| Compound | Symmetry | System | observed | Method | Remark | Formation energy [eV per atom] |
|---|---|---|---|---|---|---|
| HgNpCl₅ | P1̄, #2 | - | - | r2SCAN+rVV10 | - | -1.7 |
| Sr3Nb2O7 | I4/mmm | - | - | DFT-r2SCAN | - | -3.1 |
| KMo₂O₂Cl₆ | C2/m, #12 | - | - | r2SCAN+U+rVV10 | - | -1.5 |
| Ge₀.₂₆₇Hg₀.₇₃₃Te | F4̄3m, #216 | randomly mixed alloy | - | r2SCAN+rVV10 | The cell didn't keep the structure that is given, since its atoms moved up to 1.0 Å from their sites and it was strained by 5%, so its values are those of a distorted form | -0.1 |
| Ga1.5Rh0.5Se3 | Cc | random alloy | - | DFT-r2SCAN | The cell didn't keep the structure that is given, since its atoms moved up to 1.0 Å from their sites, so its values are those of a distorted form | -0.5 |
| Sc₄SiS₂ | Cmcm, #63 | - | - | DFT-r2SCAN | - | -1.5 |
| AgIn₀.₂₆₇Ga₀.₇₃₃O₂ | R3̄m, #166 | randomly mixed alloy | - | DFT-r2SCAN | - | -1.4 |
| Zr2Ru3Si4 | C2/c | - | - | DFT-r2SCAN | - | -0.9 |
| D0c Pt₃Al | - | - | Pt3Al (P4/mbm): formation enthalpy -280 kJ/mol (quoted from the de Boer 1988 and Pretorius 1991 compilations) | DFT-r2SCAN | - | -0.7 |
| CaFeO₃ | Pnma, #62 | - | - | r2SCAN+U | - | -2.2 |
| Lu₂TiSnO₇ | Fd3̄m, #227 | randomly mixed alloy | - | DFT-r2SCAN | - | -3.2 |
| CuMg₂V₂O₈ | P2₁/c, #14 | - | - | DFT-r2SCAN | - | -2.5 |